Simulation summary

CdZnSeTe in R3m, #160, -3.6% biaxial strain in the (10-10) plane / DFT-PBE / calculated minimum direct band gap: 0.598 eV
ScBi₂FeO₆ in C2/m, #12 / DFT-PBE / electronic DOS in a window of about ±0.2 eV centered on the Fermi energy: 0.420 states/eV per atom / degree of spin polarisation around E_F: -75.78 % / max. atomic spin moment m_s: 2.329 Bohr magnetons
Pt₂ZnSn in F4̄3m, #216, at 4 GPa / DFT-PBEsol (remark: without LO-TO splitting) / top zone-centre optical mode: 170 cm^-1
cubic CsCdCl₃ in Pm3̄m, #221 / DFT-PBEsol / volume per atom: 28.3 Å³/atom [experiment: volume 28.12 Å³/atom (diffraction)]
Pb2HfSnO6 in Pmm2, on the lattice of Pb2TiSnO6 / DFT-PBEsol / effective mass of electrons: 0.32 m0
MgTiH₃ in Cmcm, #63 / PW91 / electronic DOS in a window of about ±0.2 eV centered on the Fermi energy: 0.334 states/eV per atom
Ba₂Ta₂O₇ in Imma, #74, +2.25% biaxial strain in the (010) plane / DFT-PBE / strain energy: 10.32 meV atom⁻¹ / average in-plane stress (tensile positive): 4.941 GPa
TiRuP in P6̄2m, #189, at 2 GPa / DFT-PBEsol / electronic DOS in a window of about ±0.2 eV centered on the Fermi energy: 0.743 states/eV per atom
InScO3 in P3m1 / LAK (remark: doubtful) / harmonic average of the effective mass of holes over crystal directions: 1.126 m0
rhombohedral AlF₃ / DFT-HSE06 / calculated minimum direct band gap: 9.940 eV [experiment: band gap 11.0 eV (approximate value)]
KAg3Se2 in C2/m / DFT-PBEsol (remark: doubtful) / electronic DOS in a window of about ±0.4 eV centered on the Fermi energy: 0.055 states/eV per atom
InAgSn₂O₆ in I4̄2m, #121 / DFT-PBE / formation energy: -1.18 eV/atom
GeC, sheet, +1.6% uniaxial strain along a shortest lattice vector / MS2 / conduction band minimum below the vacuum level: 2.68 eV
Be₂RuPt in P4/mmm, #123, at 4 GPa / DFT-PBE / volume per atom: 10.8 Å³/atom
Sc6GaN7 in C2/m / DFT-PBEsol / lowest optical-branch frequency at the BZ center (negative for an imaginary mode): 106.0 cm^-1
NaAlMo₂O₈ in P2, #3 / DFT-PBE / ρ: 4.559 g cm⁻³ / average distance from each atom to its closest neighbor: 1.860 Å / unit cell dimension a: 4.706 Å / unit-cell parameter b: 5.785 Å / lattice parameter c: 4.949 Å / angle between the a and c axes of the conventional cell: 90.02 deg [experiment: NaAlMo2O8 (monoclinic, C2/c): density 3.638 g/cm³ (theoretical density from crystal structure)]
Li2Pb2Mg2O5 in P-3m1 / revTPSS / calculated minimum direct band gap: 0.590 eV
Pt₂Ge in P6₃/mmc, #194, on the lattice of Ni2Ge / DFT-PBEsol / electronic DOS in a window of about ±0.2 eV centered on the Fermi energy: 0.416 states/eV per atom
ordered Ta₀.₅Nb₀.₅Si in R3̄m, #166 / DFT-PBEsol / electronic DOS in a window of about ±0.2 eV centered on the Fermi energy: 0.636 states/eV per atom / mean Fermi velocity ⟨v_F⟩: 4.992 10⁵ m/s
AlB₂P₃ in Cmc2₁, #36, at 16 GPa / DFT-PBE / calculated VBM–CBM gap: 0.00 eV
Ca₂Cu₆P₅ in I4/mmm, #139, +1% biaxial strain in the (001) plane / AM05 / electronic DOS in a window of about ±0.4 eV centered on the Fermi energy: 0.206 states/eV per atom
ordered Hf₀.₅Zr₀.₅O₂ in Pmmn, #59, +2% biaxial strain in the (001) plane / DFT-PBEsol / strain energy: 15.04 meV atom⁻¹ / average in-plane stress (tensile positive): 11.09 GPa
PdCd3 in Pm-3m, +1.5% uniaxial strain along [001] / vdW-DF2 / volume per atom: 21.2 Å³/atom
VGe₂Sb in P3m1, #156, at 4 GPa / rev-vdW-DF2 / electronic DOS in a window of about ±0.4 eV centered on the Fermi energy: 0.722 states/eV per atom